{"compound": "GaCdBa", "space_group": "P6_3/mmc", "system": "lattice parameters set to BaCdSn values", "method": "hybrid DFT (HSE06)", "remark": "without LO-TO splitting", "highest zone-center phonon frequency [cm-1]": 116}
{"compound": "LiSr2AsO", "space_group": "P4/mmm", "method": "SG4", "bulk modulus [GPa]": 56}
{"compound": "SnAuSb", "space_group": "P3m1", "system": "under an applied pressure of 6 GPa", "method": "PET-MAD-S 1.6 (machine-learned potential)", "remark": "without LO-TO splitting", "highest zone-center phonon frequency [cm-1]": 139}
{"compound": "Cd4MgAgLa", "space_group": "P4/mmm", "method": "PET-OMAD-S (machine-learned potential)", "volume [Å³/atom]": 24.3}
{"compound": "CaC2-type YC2", "system": "(001) biaxial strain, ε = -1%", "method": "hybrid DFT (HSE06)", "remark": "without LO-TO splitting", "highest zone-center phonon frequency [cm-1]": 1718}
{"compound": "BiLaRbKSe4", "space_group": "P2/m", "method": "GW (G0W0@HSE06)", "theoretical band gap [eV]": 2.83}
{"compound": "LuTaN2O", "space_group": "Fmm2", "method": "hybrid DFT (HSE06)", "theoretical band gap [eV]": 2.51}
{"compound": "CdAlAsSe", "space_group": "R3m", "system": "-2% biaxial strain in the (0001) plane", "method": "PET-OMat-S (machine-learned potential)", "energy relative to the unstrained cell [meV/atom]": 7.223, "mean in-plane stress, positive in tension [GPa]": -2.241}
{"compound": "TiNaKF6", "space_group": "P312", "system": "(10-10) biaxial strain, ε = +3%", "method": "G0W0+BSE", "binding energy of the lowest direct exciton [eV]": 4.292, "energy of the lowest bright exciton [eV]": 6.730, "refractive index at 589 nm with excitons": 1.418}
{"compound": "Ga3Mo3Nb3Ti2Sc", "space_group": "Cmm2", "method": "PET-OMAD-S (machine-learned potential)", "volume [Å³/atom]": 16.2}
{"compound": "Ir6TaZr", "space_group": "P4/mmm", "method": "PET-MAD-S 1.6 (machine-learned potential)", "shear modulus (Hill average) [GPa]": 183.2, "Young's modulus (Hill average) [GPa]": 442.3, "elastic constant C11 [GPa]": 511.0, "elastic constant C12 [GPa]": 83.81, "elastic constant C13 [GPa]": 157.5, "elastic constant C33 [GPa]": 445.8}
{"compound": "AgSbF4", "space_group": "P4/mmm", "method": "DFT (PBEsol)", "volume [Å³/atom]": 14.4}
{"compound": "ZnLiBO3", "space_group": "P-1", "method": "DFT (r2SCAN)", "density [g/cm³]": 3.676, "mean distance to the nearest neighbour [Å]": 1.548, "lattice constant a [Å]": 5.013, "lattice constant b [Å]": 5.056, "lattice constant c [Å]": 6.062, "mean distance from the Zn site to its 5 nearest neighbours [Å]": 2.136}
{"compound": "Bi2O2Se", "space_group": "I4/mmm", "system": "-0.5% [100] uniaxial strain", "experiment": "unstrained Bi2O2Se (I4/mmm): volume = 18.49 Å³/atom (diffraction)", "method": "DFT (PBEsol)", "volume [Å³/atom]": 18.2}
{"compound": "alpha-SrSiO3", "space_group": "C2/c", "experiment": "refractive index = 1.637 (at 589 nm, along c)", "method": "HSE06+BSE", "refractive index at 589 nm with excitons": 1.694}
{"compound": "Al2SiSe", "space_group": "I-42d", "method": "DFT-LDA", "mean electron effective mass [m_e]": 0.34}
{"compound": "Ca2HfVN4", "space_group": "P2/m", "system": "on the lattice of Ca2HfTaN4", "method": "hybrid DFT (HSE06)", "net magnetic moment [μB/atom]": 0.12}
{"compound": "PtV", "space_group": "Cmmm", "method": "SevenNet-l3i5 (machine-learned potential)", "lowest optical phonon at the zone centre (negative if imaginary) [cm⁻¹]": 35.86}
{"compound": "NiIrWV", "space_group": "Pmmm", "method": "hybrid DFT (HSE06)", "theoretical band gap [eV]": 0.00}
{"compound": "Co2STe", "space_group": "P-4m2", "method": "hybrid DFT (HSE06)", "theoretical band gap [eV]": 0.00}
{"compound": "1T-NbSe2", "experiment": "NbSe2 (P-6m2): volume = 22.24 Å³/atom (diffraction)", "method": "r2SCAN+D3(BJ)", "volume [Å³/atom]": 21.8}
{"compound": "Rb2InScS4", "space_group": "P2/m", "method": "SevenNet-l3i5 (machine-learned potential)", "volume [Å³/atom]": 25.2}
{"compound": "CdI2-type SiS2", "space_group": "P-3m1", "system": "-1% [11-20] uniaxial strain", "method": "HSE06+BSE", "binding energy of the lowest direct exciton [eV]": 0.349}
{"compound": "GaAl2As3", "space_group": "I-4m2", "system": "-2% uniaxial strain along [001]", "method": "PBEsol on HSE06 bands + SOC", "electron mobility at 300 K (mean over directions) [cm²/(V s)]": 469.9, "electron mobility at 300 K (along the stress) [cm²/(V s)]": 173.6, "electron mobility at 300 K (across the stress, on average) [cm²/(V s)]": 618.1, "hole mobility at 300 K (mean over directions) [cm²/(V s)]": 403.1, "hole mobility at 300 K (along the stress) [cm²/(V s)]": 540.5, "hole mobility at 300 K (across the stress, on average) [cm²/(V s)]": 334.4}